Computed values

| compound | space group | case | experimental value | functional | remark | result |
|---|---|---|---|---|---|---|
| vanadium diphosphide | C2/m, monoclinic | +1.6% uniaxial strain along [001] | - | DFT-r2SCAN | - | lowest q = 0 optical phonon frequency ν_opt (minus sign if imaginary) 222.5 cm^-1 |
| Ti₃Pt₃Ge₂Si | I-4m2, tetragonal | - | - | DFT-PBEsol | doubtful | electron effective mass 0.53 m_0 |
| Rh₃NiGa₂ | P-3m1, trigonal | +0.75% shear strain between [0001] and [11-20] | - | rMS-RPBEl | - | net spin moment 0.3 Bohr magnetons per atom |
| CsKTe | F-43m, cubic | - | - | DFT-PBEsol | - | volume 51 A^3/atom |
| CoBi2O6 | P-31m | - | - | DFT-PBEsol | - | volume 12 A^3/atom |
| SnGe₃Si₆ | R3m, rhombohedral | -1.2% biaxial strain in the (0001) plane | - | DFT-r2SCAN | - | relative change in the (0001) interplanar spacing 0.472 % |
| Cd3HgTl4Cl4 | I-42m | +2.4% biaxial strain in the (001) plane | - | PET-OMat-S (machine-learned potential) | without LO-TO splitting | highest optical phonon frequency at Γ 103 cm^-1 |
| GaAl₃PAs₃ | Cm, monoclinic | - | - | DFT-r2SCAN | - | volume 22 A^3/atom |
| cadmium(II) telluride | - | +2% biaxial strain in the (111) plane | unstrained CdTe (sphalerite, F-43m): band gap = 1.5 eV (at Γ) | DFT-PBEsol | - | theoretical lowest direct bandgap 0.480 eV |
| copper gallium disulfide | R-3m, rhombohedral | - | CuGaS2 (I-42d): volume = 18.75 Å³/atom (diffraction) | DFT-PBEsol | - | volume 19 A^3/atom |
| ferroelectric LN | R3c, rhombohedral | +1.2% uniaxial strain along [0001] | unstrained LiNbO3 (R3c): thermal conductivity = 4.2 W/(m K) (300 K, may be up to 25% too high), thermal conductivity = 4.5 W/(m K) (single crystal, in the basal plane, 300 K), thermal conductivity = 4.4 W/(m K) (single crystal, along c, 300 K) | PET-OMat-S (machine-learned potential) | - | mean phonon thermal conductivity κph at a temperature of 300 K 3.287 W/(m K); lattice thermal conductivity perpendicular to the c axis at 300 K 3.038 W/(m K); c-axis component of the lattice thermal conductivity tensor at 300 K 3.787 W/(m K); lattice thermal conductivity (κxx + κyy + κzz)/3 at 300 K with one isotope per element 3.291 W/(m K) |
| MgAu₂ZnGa | P3m1, trigonal | - | - | DFT-PBEsol | - | bulk elastic modulus 93 GPa |
| Sr₂Sc₃InO₈ | Cm, monoclinic | +1.5% biaxial strain in the (100) plane | - | SevenNet-0 (machine-learned potential) | - | lowest q = 0 optical phonon frequency ν_opt (minus sign if imaginary) 75.01 cm^-1 |
| Hg3Zn4S7 | I-4m2 | - | - | PET-OMAD-S (machine-learned potential) | - | volume 22 A^3/atom |
| Cd5S4Te | I-4 | - | - | DFT-r2SCAN | - | volume 27 A^3/atom |
| VPd₂Ag | P4/mmm, tetragonal | - | - | vdW-DF-C09 | - | ΔEf -0.2 eV per atom |
| CuSnGe₂O₆ | R3, rhombohedral | - | - | r²SCAN+rVV10 | - | lowest q = 0 optical phonon frequency ν_opt (minus sign if imaginary) 81.15 cm^-1 |
| RbLiZrF₆ | P312, trigonal | - | - | DD-r²SCANH+SOC | - | theoretical band gap 13.5 eV |
| FeIr₇ | Fm-3m, cubic | - | - | DFT-PBEsol | not the ground state; doubtful | DOS near EF (about ±0.2 eV) 1.074 states/eV per atom |
| MgLa2GeO6 | R-3 | +2% uniaxial strain along [11-20] | - | DFT-PBEsol | - | volume 12 A^3/atom |
| LiBa₂CuAs₂ | P-6m2, hexagonal | - | - | DFT-r2SCAN | doubtful: two programs disagree under PBEsol | mean phonon thermal conductivity κph at a temperature of 300 K 1.835 W/(m K); lattice thermal conductivity perpendicular to the c axis at 300 K 1.767 W/(m K); c-axis component of the lattice thermal conductivity tensor at 300 K 1.970 W/(m K); lattice thermal conductivity (κxx + κyy + κzz)/3 at 300 K with one isotope per element 1.858 W/(m K) |
| TiAl2 | Cmmm | -3% biaxial strain in the (100) plane | - | rev-vdW-DF2 | - | lowest q = 0 optical phonon frequency ν_opt (minus sign if imaginary) 207.7 cm^-1 |
| Li₃Rh₆Si₂Ge | Immm, orthorhombic | - | - | DFT-PBEsol | - | volume 12 A^3/atom |
| BaSnZnSb₂ | Cmc2₁, orthorhombic | at 1 GPa | - | DFT-PBEsol | - | lowest q = 0 optical phonon frequency ν_opt (minus sign if imaginary) 38.75 cm^-1 |